Calculated properties

Compound, Space group, Case, Theory, Remark, top zone-centre optical mode [cm⁻¹], experiment
1T-niobium(IV) telluride, #164, shear strain of +1.12% between the [11̄00] and [0001] directions, PBE+D3(BJ), without LO-TO splitting, 259, "unstrained NbTe2 (monoclinic distorted 1T, C2/m): highest zone-centre phonon = 254.1 cm⁻¹ (Raman spectroscopy)"
tetragonal Co₆GaInN₂, #123, -, PET-OMat-S (machine-learned potential), without LO-TO splitting, 651, -
α-quartz germanium(IV) oxide, #154, -0.75% [11̄00] uniaxial strain, PBEsol, without LO-TO splitting, 902, unstrained GeO2 (P3121): highest zone-centre phonon = 960 cm⁻¹ (Raman)
MnP-type NiSi, Pnma, +1% biaxial strain in the (001) plane, GFN1-xTB (tight binding), doubtful: it relaxed to a cell whose proportions differ from the given one's by over 8%; without LO-TO splitting, 283, "NiSi (Pnma): highest zone-centre phonon = 398 cm⁻¹ (film, Raman scattering at room temperature)"
hexagonal GeSi, #186, under biaxial strain of -3% in the (0001) plane, PET-OMat-S (machine-learned potential), without LO-TO splitting, 503, "Si0.5Ge0.5 (diamond-type random alloy, Fd-3m): highest zone-centre phonon = 490 cm⁻¹ (film, 300 K, Raman scattering)"
hexagonal Au₂Sr, #191, under biaxial strain of -1.5% in the (0001) plane, PET-OMAD-S (machine-learned potential), without LO-TO splitting, 144, -
tetragonal AgCoZn₂, #123, under biaxial strain of -1% in the (001) plane, PBE, without LO-TO splitting, 229, -
Rb3Na2Br5, I4/mmm, on the lattice of K3Na2Br5, PBE, without LO-TO splitting, 162, -
tetragonal O₆Sn₂TiZr, #99, -, LDA, without LO-TO splitting, 830, -
trigonal mercury(II) telluride, #154, under biaxial strain of -1% in the (0001) plane, PBE, without LO-TO splitting, 167, "HgTe (zinc blende, F-43m): highest zone-centre phonon = 116 cm⁻¹ (film, 1.5 K, resonant Raman scattering)"
CuSbPCl, P3m1, -, PBE+D3(BJ), without LO-TO splitting, 321, -
orthorhombic BaC₈, #70, -, PET-OMAD-S (machine-learned potential), without LO-TO splitting, 1403, -
Al2InN3, I4/mmm, -, PBEsol, without LO-TO splitting, 717, -
trigonal AlGaNSb, #156, -, r²SCAN, "doubtful: differences from other cells or methods may come from unequal k-meshes, smearings or other settings; without LO-TO splitting", 684, -
orthorhombic HfSi₈Ti₂Zr, #38, -, PET-OMat-S (machine-learned potential), without LO-TO splitting, 434, -
orthorhombic titanium monosilicide, #65, under biaxial strain of +1% in the (010) plane, PBE, without LO-TO splitting, 343, -
cubic MoTi, #221, -, r²SCAN, without LO-TO splitting, 247, -
tetragonal Al₂As₃Ga₂Sb, #115, -, PET-OMAD-S (machine-learned potential), without LO-TO splitting, 355, -
SrAsFeReO6, R3, -, PET-OMat-S (machine-learned potential), without LO-TO splitting, 768, -
orthorhombic AgNi₃, #65, -, MACE-MPA-0 (machine-learned potential), without LO-TO splitting, 266, -
Janus SSeSn, #156, "+3.6% strain along the [112̄0] axis, no transverse cell relaxation", PBE+D3(BJ), without LO-TO splitting, 294, -
B4N3P, P-6m2, -, LDA, without LO-TO splitting, 1680, -
rhombohedral potassium metaniobate, #160, -0.8% [112̄0] uniaxial strain, PBE, without LO-TO splitting, 596, unstrained KNbO3 (R3m): highest zone-centre phonon = 600 cm⁻¹ (A1(TO) frequency)
hexagonal trilithium bismuthide, #194, "+2.4% strain along the [112̄0] axis, no transverse cell relaxation", vdW-DF-C09, without LO-TO splitting, 409, -